Hf2VWSi4 (Pmmm) by rev-vdW-DF2 → volume 16 Å³ per atom
Ag2AuCl3 (P-3m1) by PBEsol → lattice constant a 3.911 Å, lattice constant c 9.151 Å, density 7.109 g/cm³, mean distance to the nearest neighbour 2.723 Å
In8N7As (Cm), +2% biaxial strain in the (100) plane by PET-MAD-S 1.6 (machine-learned potential) → volume 17 Å³ per atom
HgZn3S4 (#156) by PET-MAD-S 1.6+D3(BJ) (machine-learned potential) → volume 21 Å³ per atom
Sb2SiO5 (#36) by LDA → formation energy -2.2 eV per atom
Sr2CaMoO6 (#225), at 1.5 GPa by PBE (remark: without LO-TO splitting) → highest zone-center phonon frequency 829 cm⁻¹
Pd3Nb2Te8 (#55) by r²SCAN (remark: doubtful: the gap is so narrow that the bands may be inverted) → mean electron effective mass 0.41 electron masses
YTaO4 (yttrium tantalate) (#115) by r²SCAN (remark: without LO-TO splitting) → highest zone-center phonon frequency 677 cm⁻¹ [experiment: YTaO4 (C2/c): highest zone-centre phonon = 825 cm⁻¹ (powder, Raman at room temperature)]
ThPt2Ge2 (#129), (001)-plane biaxial strain: +2% by r²SCAN → lattice constant a 4.476 Å, lattice constant c 9.671 Å, density 13.15 g/cm³, mean distance to the nearest neighbour 2.648 Å, shortest distance from Pt to its first shell of neighbours 2.455 Å, longest distance from Pt to its first shell of neighbours 2.565 Å
NbSSe (#186) by LDA (VWN) → density of states within about 0.2 eV of the Fermi level 0.913 states/eV per atom
KTaO3 (Pm-3m), -1% biaxial strain in the (001) plane by PBE → volume 13 Å³ per atom [experiment: unstrained KTaO3 (Pm-3m): volume = 12.69 Å³/atom (298 K, diffraction)]
BaSrMn2O6 (#225) by MACE-MPA-0 (machine-learned potential) (remark: not the ground state; without LO-TO splitting) → highest zone-center phonon frequency 388 cm⁻¹
TiO2 (P42nm) by rSCAN → hole mass (harmonic mean over directions) 2.853 m_e [experiment: TiO2 (anatase, I41/amd): hole mass = 0.8 m_e]
B2 FeCo (Pm-3m) by LDA → net magnetic moment 2.1 μB per atom [experiment: saturation moment per atom = 2.5 μB (0 K)]
AlAs (aluminum arsenide), at 4 GPa by PBE+D3(BJ) (remark: without LO-TO splitting) → highest zone-center phonon frequency 381 cm⁻¹ [experiment: AlAs (zinc blende, F-43m) at ambient pressure: highest zone-centre phonon = 363 cm⁻¹ (Raman)]
Zr2NbN3 (P-3m1), +2% biaxial strain in the (0001) plane by PBE → density of states within about 0.2 eV of the Fermi level 0.373 states/eV per atom
InGaP2 (#156) by PBEsol → volume 23 Å³ per atom
PbSnO3 (lead metastannate) (#221), cell parameters taken from BaSnO3 by GW (G₀W₀@PBE) → calculated smallest direct gap 2.527 eV [experiment: unstrained PbSnO3 (Fd-3m): band gap = 2.8 eV (powder, UV-vis diffuse reflectance)]
CuAu-I GaAlAs2, ε_biax = +2% in the (001) plane, all other strains zero by PBE (remark: without LO-TO splitting) → highest zone-center phonon frequency 342 cm⁻¹
Cs2AgSbCl6 (cesium silver antimony chloride) (#123) by PET-MAD-S 1.6 (machine-learned potential) → formation energy -1.5 eV per atom
In2BrI (#8) by PET-OMAD-S (machine-learned potential) (remark: without LO-TO splitting) → highest zone-center phonon frequency 112 cm⁻¹
Zn2STe (#156) by PBEsol → calculated band gap 0.3 eV [experiment: ZnS0.5Te0.5 (alloy): band gap = 2.36 eV]
TaNb3Se8 (#65) by PBE → density of states within about 0.4 eV of the Fermi level 0.590 states/eV per atom
Si2CGe (#8) by r2SCAN+D3(BJ) → calculated band gap 0.0 eV
NiAs-type PtSn (#194), uniaxially strained by -1% along [11-20] by r²SCAN (remark: doubtful: it includes the strain energy of another functional's geometry) → energy relative to the unstrained cell -0.221 meV/atom
NiFe (C2/m), +1.5% uniaxial strain along [010] by PET-OMat-S (machine-learned potential) → volume 11 Å³ per atom [experiment: unstrained NiFe (P4/mmm): volume = 11.49 Å³/atom (diffraction)]
CaMg14Ta (P-6m2) by PBEsol → bulk modulus 41 GPa
YPb3 (#221) by PW91 → volume 29 Å³ per atom [experiment: volume = 27.89 Å³/atom (diffraction)]
Li2ClF (#123), uniaxially strained by +1.5% along [100] by PBE → calculated band gap 6.6 eV
Mg3MnTe4 (P-4m2), +2.25% biaxial strain in the (001) plane by PBE → volume 34 Å³ per atom
YAlN2 (#160) by HSE06@PBE → calculated smallest direct gap 3.623 eV
Ti10CuSn6 (#162), +4.5% [1-100]/[11-20] shear strain by PET-OMAD-S (machine-learned potential) → energy relative to the unstrained cell 6.394 meV/atom, shear stress 2.560 GPa